r2SCAN meta-GGA run on NaH [Fm-3m], (110) surface, 10.2 Å film finished: E_vac − E_VBM = 4.35 eV
rev-vdW-DF2 run on α-GeSe [Pnma], sheet, 2 layers finished: E_vac − E_VBM = 4.71 eV [experimental value: GeSe (orthorhombic (GeS-type, Pnma)): ionisation energy 5.47 eV (photoemission)]
vdW-DF-C09 run on Al2AsIn2Sb3 [R3m, no. 160], Cd-for-In substitution (Cd_{In}) (site 1 of 2), 1 in 8 (remark: doubtful: it includes the strain energy of another functional's geometry) finished: energy of substitution = 0.48 eV
r²SCAN+D4 run on Se [Pbam, no. 55], (110) surface plane, 18.1 Å film finished: work function Φ = 5.09 eV [experimental value: Se (grey, P3121): work function 5.9 eV]
PET-OMat-S (machine-learned potential) run on ScAlBr2Cl4 [P-1] finished: bulk modulus = 24 GPa
GFN1-xTB (tight binding) run on CGe10SiSn4 [Pm, no. 6] finished: cell volume per atom = 23.3 Å³/atom
DFT (PBEsol) run on wurtzite GeSi, (10-10) surface plane, 10.3 Å film, hydrogen-capped (remark: doubtful: it includes the strain energy of another functional's geometry) finished: surface energy γ relative to the bulk crystal and gas-phase H2 = 0.219 J/m^2
DFT (PBE) run on HfZrO4 [P-4m2], neutral Zr vacancy, 24-atom cell, from the pure elements finished: E_form = 15.93 eV
PET-OMat-S (machine-learned potential) run on Co4Cu5Ni2Pt [Pmm2, no. 25] finished: bulk modulus = 177 GPa
PBE+D3(BJ) run on GeS2Se2Sn [C2, no. 5] finished: average electron effective mass = 0.27 m_0
PBE0@PBE run on SiH [P-3m1], sheet, 3 layers finished: electron affinity χ = 2.38 eV
DFT-LDA run on Au4Cu [C2/m, no. 12] finished: density of states N(E) averaged over approximately E_F ± 0.2 eV = 0.289 states/eV per atom